| compound | space group | functional | theoretical E_g (direct) [eV] | measured |
|---|---|---|---|---|
| CaSnN2 | R-3m | DFT-HSE06 | 2.83 | band gap = 2.3 eV (UV-vis diffuse reflectance) |
| SrTiO3 | R3c | DFT-HSE06 | 3.58 | SrTiO3 (Pm-3m): smallest direct gap = 3.74 eV (photoelectrolysis quantum efficiency) |
| cubic cesium strontium chloride | Pm-3m | DFT-HSE06 | 6.53 | - |
| LiTl2InCl6 | I4/m | DFT-HSE06 | 4.68 | - |